Calculated properties

Within r2SCAN+rVV10, TlHgCl3 [Pnma] is found to have a theoretical smallest direct gap of 2.76 eV. When it is measured, the band gap is 2.74 eV (single crystal, 292 K, optical absorption edge).